Simulation summary

1. KTlGeCl6 in F-43m: HSE06 cell volume per atom 27.5 A^3/atom
2. zircon-type ScVO4 in I41/amd: MS0 cell volume per atom 11.9 A^3/atom; vs measured: volume 11.79 Å³/atom (296 K, diffraction)